DFT results

Compound, Space group, Case, Theory, Remark, Result, experimental value
Ge3Se2Te, "C2/c, No. 15", -, r2SCAN meta-GGA, -, ΔE_f -0.1 eV/atom, -
HgAsAlSeTe3, "P1, No. 1", -, HSE06 hybrid DFT, -, calculated electronic band gap 1.6 eV, -
platinum silicide, "P4/nmm, No. 129", -, HSE06 hybrid DFT, -, mean density of states in a window of roughly ±0.4 eV centred on E_F 0.113 states/eV per atom, -
ScMoB2, Amm2, -, RPA@r2SCAN, -, ΔE_f -0.6 eV/atom, -
Li2TlSbO4, "I-42m, No. 121", -, GAM, -, incompressibility 45 GPa, -
Mg2ZrAu4Ge, "P4/mmm, No. 123", -, rVV10, -, volume per atom 19 A^3/atom, -
Ga4Se3S, "P6_3mc, No. 186", "(0001) biaxial strain, ε = +2.4%", DFT-LDA, -, calculated electronic band gap 0.4 eV, -
cobalt(II) oxide, "P4_2/mmc, No. 131", cell parameters taken from CrO, DFT (PBEsol), without LO-TO splitting, highest phonon wavenumber at q = 0 (without LO–TO splitting) 528 1/cm, "CoO (Fm-3m): highest zone-centre phonon 336 cm⁻¹ (at room temperature, by infrared reflectivity, on a single crystal)"
Ga2SiGeTe2, "Cm, No. 8", -, rVV10, -, volume per atom 28 A^3/atom, -
HgAlAsSe, "R3m, No. 160", -, PBEsol+D3(BJ), -, volume per atom 25 A^3/atom, -
NaAsTi2O6, "C2/m, No. 12", -, MACE-MPA-0 (machine-learned potential), -, volume per atom 14 A^3/atom, -
Zn3Ag, "P-6m2, No. 187", -, TM, -, volume per atom 15 A^3/atom, -